DFT results

At the PET-MAD-S 1.6 (machine-learned potential) level, Cs2NaAlBr6 (space group Fm-3m, cubic) shows a G_VRH of 11.62 GPa, an aggregate Young's modulus Y (VRH) of 28.99 GPa, an elastic stiffness constant C11 of 34.88 GPa, an elastic stiffness constant C12 of 11.27 GPa, an elastic stiffness constant C44 of 11.50 GPa and a highest zone-center phonon frequency of the computed cell of 266.1 cm⁻¹.
According to SevenNet-0 (machine-learned potential), Ca5MgS6 (space group C2/m, monoclinic) has a G_VRH of 30.16 GPa, an aggregate Young's modulus Y (VRH) of 77.80 GPa, a Poisson's ratio (Hill) of 0.290, a longitudinal sound velocity vl (polycrystalline) of 6.297 km/s, a transverse sound velocity vt of the polycrystalline aggregate of 3.425 km/s and an elastic-constant Debye temperature TD of 403.3 K.
According to PET-OMAD-S (machine-learned potential), In3Ga2AsSb4 (space group R3m, rhombohedral) has a G_VRH of 21.71 GPa, an aggregate Young's modulus Y (VRH) of 55.98 GPa, an elastic stiffness constant C11 of 76.32 GPa, an elastic stiffness constant C12 of 28.50 GPa, an elastic stiffness constant C13 of 25.71 GPa and an elastic stiffness constant C33 of 85.68 GPa.
According to MACE-MPA-0 (machine-learned potential), Rb2AuInBr4 (space group P2/m) has a G_VRH of 3.54 GPa, an aggregate Young's modulus Y (VRH) of 9.31 GPa, a Poisson's ratio (Hill) of 0.317, a longitudinal sound velocity vl (polycrystalline) of 1.827 km/s, a transverse sound velocity vt of the polycrystalline aggregate of 0.946 km/s and an elastic-constant Debye temperature TD of 90.59 K.
At the SevenNet-0 (machine-learned potential) level, ZrAg5O3 (space group P31m) shows a G_VRH of 17.73 GPa, an aggregate Young's modulus Y (VRH) of 49.35 GPa, an elastic stiffness constant C11 of 89.84 GPa, an elastic stiffness constant C12 of 65.87 GPa, an elastic stiffness constant C13 of 61.72 GPa and an elastic stiffness constant C33 of 130.4 GPa.
According to PET-OMat-S (machine-learned potential), Y2Sc2InN5 (space group Immm, orthorhombic) has a G_VRH of 110.8 GPa, an aggregate Young's modulus Y (VRH) of 271.0 GPa, a Poisson's ratio (Hill) of 0.223, a longitudinal sound velocity vl (polycrystalline) of 7.380 km/s, a transverse sound velocity vt of the polycrystalline aggregate of 4.406 km/s and an elastic-constant Debye temperature TD of 614.8 K.
At the DFT (PBEsol) level, Cs2Ag2HfSe4 (space group C222, orthorhombic) shows a G_VRH of 13.96 GPa, an aggregate Young's modulus Y (VRH) of 35.17 GPa, a Poisson's ratio (Hill) of 0.260, a longitudinal sound velocity vl (polycrystalline) of 2.695 km/s, a transverse sound velocity vt of the polycrystalline aggregate of 1.535 km/s and an elastic-constant Debye temperature TD of 162.8 K.
Measurements on CdSe (P63mc) find a shear modulus of 15.3 GPa, a Young's modulus of 50 GPa, a Poisson's ratio of 0.37, a longitudinal speed of sound of 3.86 km/s (single crystal, 300 K, piezoelectrically active mode), a transverse speed of sound of 1.622 km/s (polycrystal, 295 K, ultrasonic pulse-echo) and a Debye temperature of 180 K. According to DFT (r2SCAN), CdSe (space group Cmc2_1, orthorhombic) has a G_VRH of 14.84 GPa, an aggregate Young's modulus Y (VRH) of 40.66 GPa, a Poisson's ratio (Hill) of 0.369, a longitudinal sound velocity vl (polycrystalline) of 3.614 km/s, a transverse sound velocity vt of the polycrystalline aggregate of 1.644 km/s and an elastic-constant Debye temperature TD of 179.7 K.
According to PET-OMat-S (machine-learned potential), RbMgAs (space group P4/nmm, tetragonal) has a G_VRH of 15.29 GPa, an aggregate Young's modulus Y (VRH) of 37.27 GPa, an elastic stiffness constant C11 of 56.10 GPa, an elastic stiffness constant C12 of 9.85 GPa, an elastic stiffness constant C13 of 12.47 GPa and an elastic stiffness constant C33 of 26.94 GPa.
In experiments on SiO2 (P3121) at ambient pressure, the C13 is 11.9 GPa (experiment quoted from Kushibiki et al.). In experiments on SiO2 (quartz, P3121) at ambient pressure, the shear modulus is 45 GPa, the Young's modulus is 76 GPa (single crystal, whisker, along whisker axis), the C11 is 85.1 GPa (single crystal, 293 K) and the C12 is 6.99 GPa (single crystal, constant electric field). At the DFT (PBEsol) level, α-quartz SiO2 (space group P3221) (at 1.5 GPa) shows a G_VRH of 39.41 GPa, an aggregate Young's modulus Y (VRH) of 88.87 GPa, an elastic stiffness constant C11 of 79.41 GPa, an elastic stiffness constant C12 of 15.42 GPa and an elastic stiffness constant C13 of 16.06 GPa.
According to DFT (PBEsol), CrAlGa3 (space group R-3m, rhombohedral) has a G_VRH of 72.35 GPa, an aggregate Young's modulus Y (VRH) of 174.5 GPa, a highest zone-center phonon frequency of the computed cell of 422.7 cm⁻¹, a Poisson's ratio (Hill) of 0.206, a longitudinal sound velocity vl (polycrystalline) of 5.974 km/s and a transverse sound velocity vt of the polycrystalline aggregate of 3.634 km/s.
At the MACE-MPA-0+D3(BJ) (machine-learned potential) level, AuPSeS (space group P1) shows a G_VRH of 16.88 GPa, an aggregate Young's modulus Y (VRH) of 43.92 GPa, a highest zone-center phonon frequency of the computed cell of 560.7 cm⁻¹ and a Poisson's ratio (Hill) of 0.301.